| formula | symmetry | system | functional | remark | result | experiment |
|---|---|---|---|---|---|---|
| Ta2VMoGa2 | P-4m2, No. 115 | - | PET-OMat-S (machine-learned potential) | - | cell volume per atom 16.0 Å^3/atom | - |
| In3GaS2Se4 | P1, No. 1 | - | r2SCAN | doubtful | mh* (harmonic average over directions) 1.294 m0 | - |
| MgHfN2 | R-3m | at 2.5 GPa | r2SCAN | - | volume strain εV -1.204 % | - |
| GeInSbSe | P3m1, No. 156 | - | SevenNet-l3i5+D3(BJ) (machine-learned potential) | - | lowest q = 0 optical phonon frequency ν_opt (minus sign if imaginary) 20.92 cm-1 | - |
| ordered Sn0.8Ge0.2Te | R-3m, No. 166 | - | LDA | - | cell volume per atom 29.4 Å^3/atom | - |
| LiGaSSe | I2_12_12_1, No. 24 | ε_biax = -1% in the (010) plane | M11-L | - | theoretical band gap 2.84 eV | - |
| CaSnF6 | Fm-3m, No. 225 | - | PET-MAD-S 1.6 (machine-learned potential) | - | cell volume per atom 18.7 Å^3/atom | - |
| Cu3AsS4 | P-43m, No. 215 | - | HSE06 | - | cell volume per atom 18.4 Å^3/atom | Cu3AsS4 (Pmn21): volume 18.27 Å³/atom (diffraction) |
| ZnGaPO | Pca2_1, No. 29 | - | HSE06 | - | me* 0.19 m0 | - |
| Sn5GeSi3C3 | Cm, No. 8 | ε_biax = +1% in the (010) plane | r2SCAN | - | average DOS within approximately ±0.4 eV of the Fermi level 0.095 states/eV per atom; ΔE vs. the undeformed cell 2.511 meV atom⁻¹; mean in-plane normal stress in the tension-positive convention 1.915 GPa | - |
| InGaAl2N4 | R-3m | +1% biaxial strain in the (0001) plane | RS-DDH | - | theoretical band gap 3.27 eV | - |
| Rh3Pd2PtO6 | C2/m, No. 12 | - | HSE06 | - | cell volume per atom 11.8 Å^3/atom | - |
| SrAg2S2 | P-3m1 | - | HSE06 | - | theoretical band gap 1.83 eV | - |
| Cu2GaScS4 | I-42m, No. 121 | - | PBEsol | - | cell volume per atom 19.2 Å^3/atom | - |
| gallium arsenide (GaAs) | P4_2/mnm, No. 136 | - | LDA | - | cell volume per atom 23.5 Å^3/atom | GaAs (F-43m): volume 22.59 Å³/atom (diffraction) |
| Ba2Cu3Ag | Cm, No. 8 | - | PBEsol | - | average DOS within approximately ±0.4 eV of the Fermi level 0.444 states/eV per atom; highest Γ-point phonon frequency of the simulation cell 173.3 cm-1; enthalpy of mixing ΔH_mix from the P6/mmm end members BaAg2 and BaCu2 10.23 meV atom⁻¹ | - |
| Cu3PdNi4 | R-3m, No. 166 | - | PBEsol | - | Poisson's ratio from the Hill-averaged bulk and shear moduli 0.325; longitudinal sound velocity vl (polycrystalline) 5.597 km/s; polycrystalline transverse sound velocity 2.848 km/s; Debye temperature ΘD from the average sound velocity 423.5 K | - |
| Lu2GaAl2N5 | I-4m2 | - | r2SCAN | - | formation energy from the elements -1.33 eV/atom | - |
| copper germanium telluride (Cu2GeTe3) | P31m, No. 157 | - | PBEsol | - | theoretical band gap 0.00 eV | - |
| Ag2CuSn | Imm2 | - | LDA | doubtful: it includes the strain energy of another functional's geometry | formation energy from the elements 0.06 eV/atom | - |
| ZrTiSi2 | Amm2 | - | MGGAC | - | average DOS within approximately ±0.2 eV of the Fermi level 0.304 states/eV per atom; average electron speed at the Fermi level 3.866 10⁵ m/s | - |
| Zr2Ti2PbP | I4mm, No. 107 | - | WC | doubtful: it includes the strain energy of another functional's geometry | formation energy from the elements -0.70 eV/atom | - |
| ordered Na0.5K1.5S | P-4m2, No. 115 | - | MACE-MPA-0 (machine-learned potential) | - | Hill-averaged shear modulus GH 7.82 GPa; isotropic Young's modulus in the Voigt–Reuss–Hill (VRH) scheme 20.30 GPa; second-order elastic constant C11 29.78 GPa; second-order elastic constant C12 17.06 GPa; second-order elastic constant C13 7.35 GPa; second-order elastic constant C33 28.99 GPa | - |
| Na4AuCl3 | Pm-3m, No. 221 | - | LDA | - | me* 0.46 m0 | - |
| Y2AlN3 | Immm, No. 71 | ε_biax = +2.4% in the (010) plane | r2SCAN+D3(BJ)-ATM | - | lowest q = 0 optical phonon frequency ν_opt (minus sign if imaginary) -278.2 cm-1; mean electronic dielectric constant ε∞ 7.674; polarization-averaged long-wavelength refractive index 2.770 | - |
| ordered Ga0.5Al0.5Sb | P3m1, No. 156 | ε_[0001] = +2%, uniaxial | WC | - | cell volume per atom 29.7 Å^3/atom | - |
| SrAg5Cd | I-4m2, No. 119 | - | SevenNet-l3i5 (machine-learned potential) | without LO-TO splitting | highest Γ-point phonon frequency 168 cm-1 | - |
| LaFe2Ge2 | I4/mmm, No. 139 | ε_[100] = +0.8%, uniaxial | r2SCAN+SOC | - | average DOS within approximately ±0.2 eV of the Fermi level 0.679 states/eV per atom | - |
| lithium peroxide (LiO) | C2/m, No. 12 | ε_[010] = -2.4%, uniaxial | PBEsol | without LO-TO splitting | highest Γ-point phonon frequency 884 cm-1 | unstrained LiO (P63/mmc): highest zone-centre phonon 790 cm⁻¹ (powder, Raman) |
| Co2Al3RuCu2 | I4mm | - | PBEsol+DMFT | - | theoretical band gap 0.00 eV | - |
| Tl2PBi | I-42d, No. 122 | - | PET-OMAD-S (machine-learned potential) | - | cell volume per atom 32.9 Å^3/atom | - |
| SrCaCuGa | R3m | - | SevenNet-l3i5 (machine-learned potential) | - | Hill-averaged shear modulus GH 9.86 GPa; isotropic Young's modulus in the Voigt–Reuss–Hill (VRH) scheme 26.24 GPa; second-order elastic constant C11 48.51 GPa; second-order elastic constant C12 18.46 GPa; second-order elastic constant C13 17.13 GPa; second-order elastic constant C33 33.71 GPa | - |